DFT results

[RPBE] (001)-oriented CuGeAs2 surface (space group No. 122) (remark: on (001), nearest to As and Ge, at a higher saddle than the lowest, with the bond at 1.38 Å): transition-state energy for splitting O2 in RPBE = 0.239 eV
[vdW-DF-cx] (0001)-oriented 1T-tantalum(IV) sulfide surface (space group No. 164): surface energy = 0.2 J/m²
[r²SCAN] CdZn4S5 (space group No. 36): net magnetic moment = 0.0 μB per atom
[r2SCAN+rVV10] chalcopyrite CuBSe2, non-spin-polarized: density = 5.77 g/cm³, cohesive energy = 4.15 eV/atom
[HSE] Y3Cu4ScW8O32 (space group No. 5): theoretical band gap with spin-orbit coupling = 2.32 eV, density = 7.22 g/cm³, energy above competing phases = 53 meV/atom
[DFT-LDA] Ti3AlN (space group Cmcm): shear modulus = 110 GPa, Young's modulus = 270 GPa
[HSE] K2TlGdI6 (space group No. 5): theoretical band gap = 4.1 eV
[r²SCAN] Ag2ZnSiTe4 (space group I-42m), (110) surface: adsorption energy of whole H2 in r2SCAN = -0.07 eV
[r²SCAN] V6NiRh (space group No. 200): volume = 13 Å³ per atom
[r2SCAN+rVV10] BaCuSn3 (space group No. 107): volume = 26 Å³ per atom
[an optimally tuned hybrid (PBE-based)] ZnBeSe2 (space group No. 122): tuned share of exact exchange at short range = 35.5 %, spread of the Wannier function that it's tuned on = 2.68 Å²
[r2SCAN+rVV10] CuMg2AlSe4 (space group No. 31): net magnetic moment = 0.0 μB per atom
[r²SCAN] NdPdZn (space group P-62m): volume = 21 Å³ per atom
[r²SCAN] Sr3Bi2O (space group No. 55): shear modulus = 21 GPa, Young's modulus = 52 GPa
[r2SCAN+rVV10] (11-1)-oriented Cs2Pb2Te3 surface (space group No. 15): surface energy = 0.2 J/m²
[r2SCAN+U] AlCrW2O8 (space group No. 13): theoretical least direct gap = 1.46 eV, theoretical band gap with spin-orbit coupling = 1.41 eV
[an optimally tuned hybrid with spin-orbit coupling] K2ZnTe2 (space group Ibam): theoretical band gap = 3.5 eV [lab value: band gap = 3.0 eV (powder, optical)]
[r²SCAN] Mg2Pd2Si (space group No. 71): volume = 17 Å³ per atom
[r²SCAN] SrAl2S4 (strontium thioaluminate) (space group No. 70): electronic permittivity by r2SCAN = 4.25
[r²SCAN] MnPdTe4 (space group C2/m): energy of the cheapest swap of two unlike atoms = 0.01 eV
[a learned potential (on structures that it relaxed and DFT didn't)] galaxite (manganese aluminum oxide), ion: O, by: vacancy, directions: 1: migration barrier for O by vacancies along the easiest path, by a learned potential = 0.82 eV
[r²SCAN] Mg8PdAl15O32 (space group No. 166) (remark: the magnetic order is undecided): net magnetic moment = 0.0 μB per atom
[r²SCAN] Cu2CoO3 (space group No. 59), neutral O vacancy (VO): change of the net moment by a vacancy = 0.00 μB
[HSE] Pb2P2O7 (lead(II) pyrophosphate) (space group No. 2): formation energy = -2.0 eV per atom